First-principles data

According to HSE06 hybrid DFT, CaLaZn intermetallic [I4mm] (+1.6% [100] uniaxial strain) has a density of states within about 0.2 eV of the Fermi energy of 0.752 states/eV per atom and an average Fermi velocity of 3.492 10⁵ m/s.

At the rSCAN level, 1T-zirconium ditelluride [P-3m1] (-1.6% [1-100] uniaxial strain) shows a density of states within about 0.2 eV of the Fermi energy of 0.249 states/eV per atom and an average Fermi velocity of 4.304 10⁵ m/s.

According to HSE06 hybrid DFT, Ca8Co intermetallic [Fm-3m] (remark: doubtful) has a density of states within about 0.2 eV of the Fermi energy of 0.583 states/eV per atom.

At the DFT-LDA level, BaSrAgCuO4 [Pmmm] (+2.4% shear deformation between [100] and [001]) shows a density of states within about 0.2 eV of the Fermi energy of 0.215 states/eV per atom.

According to OFR2, niobium phosphide (Nb3P2) [P4/mbm] (in the unit cell of Nb3B2) has a density of states within about 0.2 eV of the Fermi energy of 0.527 states/eV per atom.

According to DFT (PBEsol), Ni2CoCuIn2 intermetallic [P3m1] ((0001) plane strained biaxially by +3%) has a density of states within about 0.2 eV of the Fermi energy of 0.677 states/eV per atom, a degree of spin polarisation around E_F of -13.49 %, a largest on-site spin moment of 0.782 Bohr magnetons, an E(ε) − E(0) of 21.25 meV per atom and an average in-plane stress (tensile positive) of 8.646 GPa.

According to optPBE-vdW, rubidium palladium fluoride (RbPdF6) [R-3m] has a density of states within about 0.2 eV of the Fermi energy of 1.340 states/eV per atom.

According to MS-PBEl, Nb2WMo4 [Fmm2] has a density of states within about 0.2 eV of the Fermi energy of 0.538 states/eV per atom.

At the HSE06 hybrid DFT level, Co4Fe [R-3m] shows a density of states within about 0.2 eV of the Fermi energy of 0.437 states/eV per atom, a degree of spin polarisation around E_F of -55.89 % and a largest on-site spin moment of 3.087 Bohr magnetons.

At the HSE06 hybrid DFT level, La6FeBi2 intermetallic [P-62m] shows a density of states within about 0.2 eV of the Fermi energy of 0.512 states/eV per atom, a degree of spin polarisation around E_F of 41.61 % and a largest on-site spin moment of 3.030 Bohr magnetons.

At the r2SCAN meta-GGA level, Sc2Fe2Al intermetallic [Immm] shows a density of states within about 0.2 eV of the Fermi energy of 0.833 states/eV per atom, a degree of spin polarisation around E_F of -25.42 %, a G_Hill of 27.57 GPa, a polycrystalline Young's modulus (Hill) of 74.15 GPa, a largest on-site spin moment of 2.159 Bohr magnetons and a Voigt-Reuss-Hill Poisson ratio ν_VRH of 0.345.

At the HSE12s level, Ti6RhPd intermetallic [Pm-3] shows a density of states within about 0.2 eV of the Fermi energy of 1.071 states/eV per atom.

At the AM05 level, tantalum selenide (Ta2Se3) [P2_1/m] ((100) plane strained biaxially by -0.75%) shows a density of states within about 0.2 eV of the Fermi energy of 0.412 states/eV per atom.

At the DFT (PBEsol) level, yttrium platinum aluminum germanide (YPtAlGe) [Cmcm] ((001) plane strained biaxially by -4.5%) shows a density of states within about 0.2 eV of the Fermi energy of 0.423 states/eV per atom, an E(ε) − E(0) of 46.36 meV per atom and an average in-plane stress (tensile positive) of -9.441 GPa.

At the WC level, ordered Mg1.5Zn0.5Pd [Cmmm] (in the unit cell of Mg3Au2Zn) shows a density of states within about 0.2 eV of the Fermi energy of 0.318 states/eV per atom.

At the HSE12s level, TiV2W intermetallic [Immm] ((100) plane strained biaxially by -1%) shows a density of states within about 0.2 eV of the Fermi energy of 1.092 states/eV per atom, an average Fermi velocity of 3.513 10⁵ m/s, an E(ε) − E(0) of 2.552 meV per atom and an average in-plane stress (tensile positive) of -2.274 GPa.

At the WC level, TiRhCoTl [I-4m2] (on the lattice of TiRhCoCd) shows a density of states within about 0.2 eV of the Fermi energy of 0.600 states/eV per atom, an average Fermi velocity of 2.866 10⁵ m/s, a degree of spin polarisation around E_F of 39.08 % and a largest on-site spin moment of 0.776 Bohr magnetons.

According to WC, Cr3FeAl4 intermetallic [P4/mmm] (remark: not the ground state) has a density of states within about 0.2 eV of the Fermi energy of 0.746 states/eV per atom, a degree of spin polarisation around E_F of -50.57 % and a largest on-site spin moment of 2.521 Bohr magnetons.

At the WC level, L10 CoPt [P4/mmm] (-2.25% (001) biaxial strain, out-of-plane dimension fixed) shows a density of states within about 0.2 eV of the Fermi energy of 0.997 states/eV per atom, an average Fermi velocity of 4.188 10⁵ m/s, a degree of spin polarisation around E_F of -55.17 % and a largest on-site spin moment of 1.748 Bohr magnetons. As measured, CoPt (P4/mmm) has an ordered moment of 1.7 μB (for Co, on a powder).

According to DFT (PBEsol), TaVMoGa4 intermetallic [I-4m2] (remark: doubtful: the average over energy may be far from the value at the Fermi level itself, and can even change the other way) has a density of states within about 0.2 eV of the Fermi energy of 0.669 states/eV per atom.

According to r2SCAN meta-GGA, TiAuAl intermetallic [P6_3/mmc] ((10-10) plane strained biaxially by +1.5%) has a density of states within about 0.2 eV of the Fermi energy of 0.888 states/eV per atom, an E(ε) − E(0) of 5.284 meV per atom and an average in-plane stress (tensile positive) of 3.397 GPa.

At the HSE06 hybrid DFT level, Mn4PdPtNi4 intermetallic [P4/m] (remark: doubtful: it relaxed to a cell whose proportions differ from the given one's by over 8%) shows a density of states within about 0.2 eV of the Fermi energy of 0.411 states/eV per atom, a degree of spin polarisation around E_F of -33.09 % and a largest on-site spin moment of 4.147 Bohr magnetons.

At the DFT (PBEsol) level, ZnIn2 intermetallic [Fm-3m] shows a density of states within about 0.2 eV of the Fermi energy of 0.359 states/eV per atom, a G_Hill of 13.31 GPa, a polycrystalline Young's modulus (Hill) of 36.66 GPa, a C11 of 70.91 GPa, a C12 of 39.14 GPa and a C44 of 11.83 GPa.

At the r²SCAN+SOC level, Zr8OsRu intermetallic [P-1] shows a density of states within about 0.2 eV of the Fermi energy of 1.040 states/eV per atom.